Computed values

SevenNet-l3i5 (machine-learned potential) run on Mg₂PtPd (Fm-3m) finished: atomic volume = 16.1 Å3/atom
PBE run on NaAgO (P4/mmm) finished: atomic volume = 16.3 Å3/atom; vs experiment: NaAgO (I-4m2): volume 17.37 Å³/atom (diffraction)
PET-OMat-S (machine-learned potential) run on CaVAsBr (Pmm2) finished: atomic volume = 25.8 Å3/atom
PBE+D3(BJ) run on WCl₂Br₂ (Cm), external pressure of 3 GPa finished: atomic volume = 22.7 Å3/atom
PET-OMat-S (machine-learned potential) run on VWSi4 (Amm2) finished: atomic volume = 13.4 Å3/atom
PBE+D3(BJ) run on SnMoS₄ (Cm) finished: atomic volume = 19.6 Å3/atom
r2SCAN+D3(BJ) run on BiSbSe₂Te (P2/m) finished: atomic volume = 29.8 Å3/atom
PET-OMat-S (machine-learned potential) run on CuZn₅Te₆ (P3m1) finished: atomic volume = 28.9 Å3/atom